Compound	Space group	Case	Functional	Remark	Result	expt.
zinc silicon nitride	R3m, No. 160	+2.4% biaxial strain parallel to (0001), zero out-of-plane strain	PBE	-	calculated Eg (direct) 0.485 eV	-
ordered W0.125Mo0.875N	P3m1, No. 156	-	PBE	-	calculated E_gap 0.00 eV	-
cobalt metal	Cmcm, No. 63	-	MS2	doubtful: it includes the strain energy of another functional's geometry	energy difference ΔE with respect to the I4/mmm phase 264.3 meV/atom	-
TiAl2	I4/mmm, No. 139	-	PBE	without LO-TO splitting	maximum zone-center phonon frequency (no LO-TO splitting) 279 cm-1	-
BaCaW2O8	I-4, No. 82	-1.5% biaxial strain parallel to (001), zero out-of-plane strain	PBEsol	-	average nearest-neighbor distance ⟨dNN⟩ 1.913 Å; shortest W–neighbor distance in the first coordination shell 1.781 Å; maximum first-shell W–neighbour separation r_max 1.786 Å	-
CoPdMn	P-3m1	-	PBEsol	not the ground state	spin polarization near the Fermi level 7.14 %	-
W2S3Te	P-3m1	P3m1 order with 5% unlike pairs	LDA	doubtful: the gap is so narrow that the bands may be inverted	hole effective mass (harmonic mean over directions) 0.729 m_0	-
BAlP2	R3m	-	HSE06@PBE	-	calculated Eg (direct) 2.374 eV	-
Bi2OSe2	P4/nmm, No. 129	-	PBE+D3(BJ)	-	GH 24.46 GPa; Young's modulus (Voigt–Reuss–Hill average) 65.03 GPa; elastic modulus C11 121.5 GPa; elastic modulus C12 66.97 GPa; elastic modulus C13 38.75 GPa	-
double perovskite Cs2InBiBr6	Fm-3m, No. 225	-	PBE	-	bulk modulus B 20 GPa	-
In3GaSe3S	P3m1, No. 156	(0001) in-plane biaxial strain of -1%	PBE0@PBE	-	calculated E_gap 1.94 eV	-
Hf3SnO8	I-42m	-	revTPSS	doubtful: it includes the strain energy of another functional's geometry	heat of formation -3.07 eV atom⁻¹	-
ordered InTe0.5Se0.5	-	2D sheet	r2SCAN+D3(BJ)	-	electron effective mass 0.19 m_0	-
GaSbSeTe2	-	sheet	PBE+D3(BJ)	doubtful	electron affinity (EA) 4.56 eV	-
α-plumbous oxide	P4/nmm, No. 129	(001) in-plane biaxial strain of +2.25%	PBE0@PBE	-	calculated E_gap 2.89 eV	unstrained PbO (α, P4/nmm): band gap 1.96 eV (direct)
tetragonal potassium metaniobate	-	-1.5% uniaxial strain parallel to [110]	r2SCAN	-	lowest Γ-point phonon frequency excluding acoustic modes (imaginary reported as negative) -70.27 cm-1; direction-averaged optical dielectric constant 4.997; directionally averaged long-wavelength refractive index 2.236	unstrained KNbO3 (Amm2): electronic permittivity 4.69, refractive index 2.33 (at 633 nm)
ordered MnSe0.5Te0.5	P-6m2, No. 187	-	PBE	not the ground state; doubtful	density of states within about 0.2 eV of the Fermi energy 0.621 states/eV per atom	-
Ga3As2Sb	I-4m2, No. 119	-	LDA	-	average volume per atom 24.0 Å3/atom	-
Mg3Y2Bi4	P-43m, No. 215	-	PBE	-	average volume per atom 37.8 Å3/atom	-
Mg5ZnO6	C2/m	+2% biaxial strain in the (001) plane, other dimensions held	rigid-ion Morse (force field)	-	ΔE vs. the undeformed cell 9.028 meV/atom; mean biaxial stress (tension positive) 7.238 GPa	-
Mg3MnZn2O6	P3m1, No. 156	25% unlike-species pairs, P3m1 ordering	PBEsol	not the ground state	density of states within about 0.4 eV of the Fermi energy 0.045 states/eV per atom; spin polarization near the Fermi level 61.92 %; largest on-site spin moment 3.813 μB	-
rock-salt yttrium monoselenide	-	(001) in-plane biaxial strain of -1%	PBE	-	lowest Γ-point phonon frequency excluding acoustic modes (imaginary reported as negative) 195.3 cm-1	-
MgCr2O4	I41/amd	+1% biaxial strain in the (001) plane	PBEsol	-	average volume per atom 10.2 Å3/atom	unstrained MgCr2O4 (I41/amd): volume 10.31 Å³/atom (diffraction)
Nb2WZrSe8	Imm2, No. 44	-	LDA	-	average volume per atom 21.5 Å3/atom	-
ordered MoS0.5Se1.5	P3m1, No. 156	-	r2SCAN+rVV10	-	average volume per atom 20.0 Å3/atom	-
C15 MgZn2	Fd-3m	started as R32	r2SCAN	-	density of states within about 0.2 eV of the Fermi energy 0.207 states/eV per atom	-
Hf3Co4Ni2Si6	Fmmm, No. 69	-	PET-OMat-S (machine-learned potential)	-	lowest Γ-point phonon frequency excluding acoustic modes (imaginary reported as negative) 87.13 cm-1	-
BaMg2Bi2	P-3m1, No. 164	+1.2% uniaxial strain parallel to [0001]	LDA	-	a 4.799 Å; unit-cell edge length c 8.202 Å; ρ 6.131 g/cm³; average nearest-neighbor distance ⟨dNN⟩ 3.042 Å; shortest Bi–neighbor distance in the first coordination shell 2.924 Å; maximum first-shell Bi–neighbour separation r_max 2.945 Å	unstrained BaMg2Bi2 (Al2CaSi2 type, P-3m1): a = 4.86, c = 8.22 Å (X-ray diffraction), density 5.95 g/cm³ (X-ray density)
α-quartz silicon(IV) oxide	-	-	HSE06	-	calculated Eg (direct) 7.829 eV	SiO2 (P42/mnm): optical gap 8.75 eV (single crystal, 290 K, optical absorption threshold)
HfSn2GeO8	Pmmm, No. 47	-	LDA	-	hole effective mass (harmonic mean over directions) 1.736 m_0	-
La4SbP3	Pm-3m	-	PBE	-	bulk modulus B 67 GPa	-
Li2VSe2	Fmm2	-1% biaxial strain in the (001) plane	PET-OMat-S (machine-learned potential)	-	ΔE vs. the undeformed cell 0.841 meV/atom; mean biaxial stress (tension positive) -0.650 GPa	-